Computed values

At the r2SCAN meta-GGA level, Zn6MnO8 (Fm-3m) shows a volume of 10.2 A^3/atom.

At the DFT (PBEsol) level, orthorhombic Al₃BP₄ (Amm2) shows a volume of 18.1 A^3/atom.

At the HSE06 hybrid DFT level, MgLa2NiIn (P4/mmm) shows a volume of 28.2 A^3/atom.

At the r2SCAN meta-GGA level, tetragonal HfSi₅N₈ (I4̄) (under biaxial strain of +1% in the (001) plane) shows a volume of 10.5 A^3/atom.

At the PET-MAD-S 1.6 (machine-learned potential) level, V5Si (Cmmm) (-2% biaxial strain in the (001) plane) shows a volume of 12.9 A^3/atom.

According to PBEsol+D3(BJ), cubic antiperovskite Ca₃GeO (2 GPa) has a volume of 19.0 A^3/atom. Experiment gives Ca3GeO (Pm-3m) at ambient pressure a volume of 21.14 Å³/atom (diffraction).

At the MACE-MPA-0 (machine-learned potential) level, hexagonal In₃Ru₂Ti₃ (P6̄2m) shows a volume of 17.6 A^3/atom.

According to MACE-MPA-0 (machine-learned potential), monoclinic Al₆GaNAs₆ (Cm) (+1.2% uniaxial deformation along [100]) has a volume of 21.3 A^3/atom.